Calculated properties

PBEsol predicts that Mo$_2$NbTi (space group P2/m, No. 10) has an electrical resistivity at 300 K of 18 micro-ohm cm. LDA gives B2 YIr (space group Pm-3m) a V/N of 19 Å^3/atom. As measured, YIr (Pm-3m) has a volume of 19.65 Å³/atom (diffraction). PET-OMAD-S (machine-learned potential) predicts that CdHf$_2$ (space group I4/mmm, No. 139) has a G$_{VRH}$ of 40.57 GPa, an isotropic Young's modulus in the Voigt–Reuss–Hill (VRH) scheme of 104.7 GPa, an elastic stiffness constant C$_{11}$ of 162.2 GPa, an elastic stiffness constant C$_{12}$ of 29.27 GPa, an elastic stiffness constant C$_{13}$ of 61.51 GPa and an elastic stiffness constant C$_{33}$ of 120.6 GPa. PBEsol gives hexagonal close-packed Zr (at 1.5 GPa) a θ$_D$ from the mean sound velocity of 254.1 K. In the lab, Zr (α (hcp), P63/mmc) at ambient pressure shows a Debye temperature of 291 K. PET-OMAD-S (machine-learned potential) predicts that ZrHfC2 (space group P-6m2) has a V/N of 15 Å^3/atom. r2SCAN predicts that Cu has an electron-phonon mass enhancement parameter λ of 0.126 and an electron mean free path (EMFP) at 300 K of 39.67 nm. Experimentally, Cu (Fm-3m) has an electron–phonon coupling constant of 0.08 (femtosecond pump-probe reflectivity). PBE predicts that AlAs$_2$B (space group R3m, No. 160) has a computed minimum direct band gap of 0.442 eV. SevenNet-0 (machine-learned potential) gives AgCuTi$_2$ (space group P3m1, No. 156) a K$_0$ of 109 GPa. PBEsol gives AlAs$_2$Sc (space group P$\bar{4}$m2, No. 115) a hole effective mass (harmonic mean over directions) of 0.844 m0, a G$_{VRH}$ of 7.99 GPa, an isotropic Young's modulus in the Voigt–Reuss–Hill (VRH) scheme of 23.01 GPa, an elastic stiffness constant C$_{11}$ of 96.46 GPa and an elastic stiffness constant C$_{12}$ of 34.06 GPa. optB88-vdW gives B2 HgLu a near-Fermi-level density of states (DOS, window half-width ≈ 0.2 eV) of 0.697 states/eV per atom and a ⟨v$_F$⟩ of 5.004 10⁵ m/s. PBEsol predicts that GaN (remark: doubtful) has a κ$_L$,c(300 K) of 229.8 W m⁻¹ K⁻¹. Experiment gives it a thermal conductivity of 2 W/(cm K) (single crystal, 1e+18 carriers per cm³, along c, 298 K, n-type, laser flash). PBEsol gives Cd$_3$Pd$_2$ (space group P$\bar{3}$m1, No. 164) (with the lattice vectors of Pd$_2$In$_3$) a near-Fermi-level density of states (DOS, window half-width ≈ 0.2 eV) of 0.387 states/eV per atom. LDA predicts that AlInLa$_6$N$_2$ (space group Fm$\bar{3}$m, No. 225) has a near-Fermi-level density of states (DOS, window half-width ≈ 0.4 eV) of 0.599 states/eV per atom. PBEsol predicts that Nb$_3$Sb (space group Pm$\bar{3}$n, No. 223) has a V/N of 18 Å^3/atom. As measured, it has a volume of 18.24 Å³/atom (diffraction). PBEsol predicts that AlBaSi (space group P$\bar{6}$m2, No. 187) (with the lattice vectors of BaAlGe) has a K$_0$ of 47 GPa. r2SCAN gives BGaP$_2$ (space group P3m1, No. 156) a hole effective mass (harmonic mean over directions) of 0.319 m0, a G$_{VRH}$ of 84.27 GPa, an isotropic Young's modulus in the Voigt–Reuss–Hill (VRH) scheme of 201.6 GPa, an elastic stiffness constant C$_{11}$ of 220.1 GPa and an elastic stiffness constant C$_{12}$ of 49.57 GPa.